First-principles data

| Compound | Space group | Case | Theory | Bulk resistivity at room temperature [μΩ-cm] | measured |
|---|---|---|---|---|---|
| Heusler ScPd<sub>2</sub>Sn | - | - | GGA-PBEsol | 52.1 | resistivity = 86.38 μΩ cm (polycrystal, 300 K, ac van der Pauw four-probe) |
| LaRu<sub>2</sub>GeAs | I4mm, #107 | - | GGA-PBEsol | 24.2 | - |
| titanium vanadium carbide TiVC | Cm, #8 | - | GGA-PBEsol | 117.6 | - |
| lanthanum tantalum germanide LaTaGe | P4/nmm, #129 | lattice fixed to that of LaZrGe | r²SCAN | 67.9 | - |
| Mo-Ir-Ni compound Mo<sub>2</sub>IrNi | Pmm2, #25 | - | r²SCAN | 17.2 | - |
| Ta-Nb-Ir compound Ta<sub>2</sub>NbIr | Ama2, #40 | - | r²SCAN | 20.5 | - |
| AgLaCu | P4/nmm | on the lattice of MgLaCu | r²SCAN | 43.8 | - |
| CsCl-type RuSi | Pm-3m | - | r²SCAN | 4.3 | - |
| SrRh2Sn2 | I4/mmm | - | r²SCAN | 17.7 | - |
| Rh2CuAl4 | P4/mmm | - | r²SCAN | 13.5 | - |
| Au | Fm-3m, #225 | +3% [001] uniaxial strain, lateral dimensions fixed | r²SCAN | 3.7 | unstrained Au (fcc, Fm-3m): resistivity = 2.3 μΩ cm (293 K) |
| TiSb2 | P4/nmm | - | GGA-PBEsol | 63.9 | - |
| Pt-Pd compound PtPd<sub>3</sub> | Cmmm, #65 | - | r²SCAN | 11.1 | - |
| Hf<sub>4</sub>AsSnN<sub>2</sub> | P-6m2, #187 | lattice fixed to that of Hf<sub>4</sub>AuSnN<sub>2</sub> | r²SCAN | 31.5 | - |
| Ti2Ir | I4/mmm | - | r²SCAN | 9.4 | - |
| Ti-Li-Ag compound Ti<sub>4</sub>LiAg | P4/mmm, #123 | - | r²SCAN | 41.4 | - |